DFT results

r²SCAN predicts that CuV$_{2}$ (#11) has a compression modulus of 161 GPa. In the lab, RuB (P-6m2) shows a bulk modulus of 261 GPa (powder). r²SCAN predicts that RuB (ruthenium monoboride) (#109) has a compression modulus of 319 GPa.